Calculated properties

Q: What does r2SCAN+rVV10 give for CrB11S12O54 (P1)?
A: The density ρ is 2.83 g/cm³, the energy relative to competing phases is 31 meV atom⁻¹ and the atomisation energy per atom is 5.14 eV atom⁻¹.

Q: What does r²SCAN give for Ga2Hf5N3 (R-3m, no. 166)?
A: The net magnetization is 0.0 μB/atom.

Task: estimate the r²SCAN result for BaY2PdO5 (P4/mbm).
Answer: net magnetization 0.0 μB/atom

Task: estimate the r2SCAN+U with 0 eV on Ni and 0 eV on Mo result for double perovskite Ba2MoNiO6 (element: O, face: (1 1 1), u: Ni 0 Mo 0).
Answer: surface oxygen vacancy formation energy 2.73 eV

Q: What does r²SCAN give for L12 Pt3Y?
A: The average volume per atom is 17 Å3/atom.
In experiments on Pt3Y (Pm-3m), the volume is 16.84 Å³/atom (diffraction).

Q: What does r²SCAN give for Y2ZrO5 (Cmc21)?
A: The average volume per atom is 16 Å3/atom.

Q: What does RPBE give for the Ge2Pd5 (110) surface (C2/c, no. 15)?
A: The work function Φ is 4.5 eV.

Task: estimate the HSE result for AsPSiZn (I212121, no. 24).
Answer: computed minimum direct band gap 1.87 eV and computed electronic band gap E_g with SOC included 1.77 eV